DFT results

BaSnHfZrO6 [No. 160] by MACE-MPA-0 (machine-learned potential) → compression modulus 130 GPa
cristobalite-type boron arsenate by PET-OMat-S (machine-learned potential) → compression modulus 53 GPa; vs measured: bulk modulus = 49 GPa (powder, high-pressure X-ray diffraction)
HfZrTi2Si4 [Pmmm] by PET-OMAD-S (machine-learned potential) → compression modulus 125 GPa
Co3Fe [Pm-3m] by MACE-MPA-0 (machine-learned potential) → compression modulus 146 GPa
wurtzite InN [P63mc] by DFT-PBE → compression modulus 121 GPa; vs measured: bulk modulus = 139 GPa (wurtzite, from measured elastic constants)
In5NP3As [No. 8] by GFN1-xTB (tight binding) → compression modulus 62 GPa
ZrSiC2 [No. 156] by PET-MAD-S 1.6 (machine-learned potential) → compression modulus 165 GPa
VZr4Ti3Si8 [No. 6] by MACE-MPA-0 (machine-learned potential) → compression modulus 147 GPa
ordered Al0.2Ga0.8As [No. 82] by DFT-r2SCAN → compression modulus 74 GPa
SnPbSi6 [No. 160] by DFT-PBE → compression modulus 65 GPa
gallium(III) phosphide [No. 194], pressure: 1.5 GPa by rev-vdW-DF2 → compression modulus 48 GPa; vs measured: GaP (zincblende, F-43m) at ambient pressure: bulk modulus = 88 GPa
hcp iridium by DFT-PBE → compression modulus 348 GPa; vs measured: Ir (phase not stated): bulk modulus = 355 GPa (measurement temperature between 1 and 300 K)
rutile hafnium dioxide by DFT-PBEsol → compression modulus 229 GPa; vs measured: HfO2 (PbCl2 type, Pnma): bulk modulus = 340 GPa
diamond cubic elemental silicon by DFT-PBE → compression modulus 89 GPa; vs measured: bulk modulus = 98.8 GPa (300 K)
ordered Ga0.5Al0.5N [No. 156] by DFT-PBEsol → compression modulus 196 GPa
Al5P4As [Cm] by PET-OMAD-S (machine-learned potential) → compression modulus 79 GPa
ordered Cd0.2Hg0.8S [No. 160] by PET-MAD-S 1.6+D3(BJ) (machine-learned potential) → compression modulus 58 GPa
Pd3Cd3P2 [No. 6] by PET-OMAD-S (machine-learned potential) → compression modulus 103 GPa
La2CoNbS6 [No. 123] by MACE-MPA-0 (machine-learned potential) → compression modulus 85 GPa
polydymite (trinickel tetrasulfide) by PET-OMAD-S (machine-learned potential) → compression modulus 139 GPa
ZrCo3P2 [No. 191] by PET-OMat-S (machine-learned potential) → compression modulus 198 GPa
rock salt lead sulphide by AM05 → compression modulus 59 GPa; vs measured: bulk modulus = 58.6 GPa (galena, 298 K, adiabatic, from single-crystal constants)
HfSiC2 [P63mc] by DFT-PBE → compression modulus 162 GPa
wurtzite gallium bismide by PET-OMAD-S (machine-learned potential) → compression modulus 39 GPa
ordered GeS0.5Se0.5 [No. 166] by PET-OMAD-S (machine-learned potential) → compression modulus 66 GPa
BaAl2 [No. 227] by vdW-DF-cx → compression modulus 46 GPa
ordered GaAs0.75Sb0.25 [No. 38] by PET-MAD-S 1.6+D3(BJ) (machine-learned potential) → compression modulus 62 GPa
Li4SbVO6 [No. 5] by MACE-MPA-0 (machine-learned potential) → compression modulus 92 GPa
ordered Cd0.2Hg0.8S0.2Se0.8 [No. 44] by Stillinger-Weber (force field) → compression modulus 54 GPa
Co4HfZrSi4 [C2/m] by PET-OMat-S (machine-learned potential) → compression modulus 180 GPa
ZrLi [No. 221], using the ZrRu cell parameters by MACE-MPA-0 (machine-learned potential) → compression modulus 64 GPa
PbAl2Te4 [No. 97] by DFT-PBEsol → compression modulus 32 GPa